{"formula": "Tl3ClBr2", "sg": "P-3m1", "xc": "LDA", "compression modulus [GPa]": 29}
{"formula": "Ti4Si3Pt", "sg": "Cmmm", "case": "on the lattice of Ti4Si3Ge", "xc": "PBEsol", "electronic DOS in a window of about ±0.2 eV centered on the Fermi energy [states/eV per atom]": 0.961}
{"formula": "AuGaO2 (gold gallium oxide)", "sg": "R-3m, no. 166", "xc": "PBEsol", "electronic DOS in a window of about ±0.2 eV centered on the Fermi energy [states/eV per atom]": 0.087, "Voigt–Reuss–Hill shear modulus [GPa]": 58.65, "aggregate Young's modulus Y (VRH) [GPa]": 158.2, "single-crystal elastic constant C11 [GPa]": 255.4, "single-crystal elastic constant C12 [GPa]": 102.8, "single-crystal elastic constant C13 [GPa]": 114.0}
{"formula": "LiCdAlTe3 (lithium cadmium aluminum telluride)", "sg": "Cm, no. 8", "xc": "GAM", "electron effective mass [m₀]": 0.17}
{"formula": "ordered Hf0.25Zr0.5Ti0.25O2", "sg": "Cmmm, no. 65", "xc": "r2SCAN", "E_form [eV/atom]": -3.66}
{"formula": "1T-PdS2", "sg": "P-3m1", "xc": "rVV10", "average volume per atom [Å3/atom]": 18.3, "expt.": "PdS2 (Pbca): volume = 18.99 Å³/atom (diffraction)"}
{"formula": "MgPb3Se3Te", "sg": "R3m", "xc": "MACE-MPA-0 (machine-learned potential)", "average volume per atom [Å3/atom]": 33.8}
{"formula": "ordered Rb0.5K0.5CaP", "sg": "P4mm, no. 99", "xc": "DD-RSH-CAM", "calculated direct band gap [eV]": 2.852}
{"formula": "ordered Si0.875Sn0.125", "sg": "I-42m, no. 121", "xc": "PBEsol", "lowest optical phonon frequency at Γ (imaginary shown as negative) [1/cm]": 101.6, "mean κ_lat (T = 300 K) [W m⁻¹ K⁻¹]": 33.75, "lattice thermal conductivity perpendicular to the c axis at 300 K [W m⁻¹ K⁻¹]": 35.52, "phonon thermal conductivity along the c-axis at 300 K [W m⁻¹ K⁻¹]": 30.20, "mean phonon thermal conductivity κph at 300 K, excluding phonon-isotope scattering [W m⁻¹ K⁻¹]": 36.23}
{"formula": "Cd2 Cs1 K1 Po2 S1", "sg": "Cm, no. 8", "case": "(001) plane strained biaxially by +1.2%", "xc": "r2SCANh", "calculated direct band gap [eV]": 1.883, "E_strain [meV per atom]": 0.993, "avg. in-plane stress (+ = tension) [GPa]": 0.361}
{"formula": "ordered Ga0.75Al1.25AsBi", "sg": "R3m, no. 160", "xc": "PBEsol", "remark": "metallic, and in good metals electrons carry most of the heat; the lattice part leaves out scattering by electrons, so may be too high", "lowest optical phonon frequency at Γ (imaginary shown as negative) [1/cm]": 20.01, "mean κ_lat (T = 300 K) [W m⁻¹ K⁻¹]": 6.561, "lattice thermal conductivity perpendicular to the c axis at 300 K [W m⁻¹ K⁻¹]": 7.990, "mean phonon thermal conductivity κph at 300 K, excluding phonon-isotope scattering [W m⁻¹ K⁻¹]": 6.586}
{"formula": "FePtF6 (iron platinum fluoride)", "sg": "R-3, no. 148", "xc": "PBEsol+DMFT", "maximum long-time d-shell magnetic moment in the paramagnetic phase [μ_B]": 3.831, "maximum instantaneous local moment of a d shell [μ_B]": 3.858}